[GGA-PBE] Co in Fm-3m: electronic density of states near the Fermi level (within about 0.2 eV) = 1.192 states/eV per atom, average Fermi velocity = 3.674 10⁵ m/s, spin polarization near E_F = -74.48 %, largest single-site spin moment (m_max) = 1.642 Bohr magnetons; vs lab value: Co (cubic close-packed (fcc), nanocrystalline, Fm-3m): ordered moment = 1.8 μB (film, 21.6 nm, for Co, 300 K, SQUID magnetometry)
[GGA-PBE] PdPtAsI, nanosheet: electronic density of states near the Fermi level (within about 0.2 eV) = 0.402 states/eV per atom
[GGA-PBE] L11 PtCu in R-3m: electronic density of states near the Fermi level (within about 0.2 eV) = 0.439 states/eV per atom, average Fermi velocity = 7.314 10⁵ m/s
[r2SCAN+rVV10] SrTiNi₂Sb₂ in R3m: electronic density of states near the Fermi level (within about 0.2 eV) = 0.239 states/eV per atom
[GGA-PBEsol] CoNiGeSi in P2₁, +2% uniaxial strain along [010]: electronic density of states near the Fermi level (within about 0.2 eV) = 0.459 states/eV per atom, strain energy = 2.693 meV per atom, uniaxial stress σ (positive in tension) = 3.503 GPa
[LDA] Mn₂NiAuSb₂ in R3m, at 6 GPa: electronic density of states near the Fermi level (within about 0.2 eV) = 0.375 states/eV per atom, spin polarization near E_F = -4.27 %, largest single-site spin moment (m_max) = 3.936 Bohr magnetons
[GGA-PBE] HfW₄C₅ in R-3m (remark: doubtful): electronic density of states near the Fermi level (within about 0.2 eV) = 0.420 states/eV per atom
[GGA-PBEsol] Lu₂FeCoC₂ in Pmmm, +2.4% biaxial strain in the (100) plane (remark: doubtful: the average over energy may be far from the value at the Fermi level itself, and can even change the other way): electronic density of states near the Fermi level (within about 0.2 eV) = 0.656 states/eV per atom
[GGA-PBE] ZnSc in Pm-3m, on the lattice of ZnEr: electronic density of states near the Fermi level (within about 0.2 eV) = 1.071 states/eV per atom, average Fermi velocity = 3.330 10⁵ m/s
[GFN1-xTB (tight binding)] ZrPtSe₄ in P-3m1, +1.6% biaxial strain in the (0001) plane (remark: doubtful: it relaxed to a cell whose proportions differ from the given one's by over 8%): electronic density of states near the Fermi level (within about 0.2 eV) = 0.404 states/eV per atom, strain energy = 3.820 meV per atom, direction-averaged in-plane stress σ_ip (positive for tension) = 1.646 GPa
[PBE+SOC] rock-salt InN in Fm-3m (remark: doubtful): electronic density of states near the Fermi level (within about 0.2 eV) = 0.016 states/eV per atom
[r2SCAN+rVV10] Mo7W in Im-3m, -2% uniaxial strain along [001] (remark: doubtful): electronic density of states near the Fermi level (within about 0.2 eV) = 0.494 states/eV per atom
[rev-vdW-DF2] Pb4C3Ge in P3m1: electronic density of states near the Fermi level (within about 0.2 eV) = 0.319 states/eV per atom
[GGA-PBE] HfGeSi in Fdd2, on the lattice of TiGeSi: electronic density of states near the Fermi level (within about 0.2 eV) = 0.287 states/eV per atom
[r²SCAN] BiTaSe₄ in Cmmm: electronic density of states near the Fermi level (within about 0.2 eV) = 0.157 states/eV per atom
[r²SCAN] ZrGeS₃Se in P3m1: electronic density of states near the Fermi level (within about 0.2 eV) = 0.069 states/eV per atom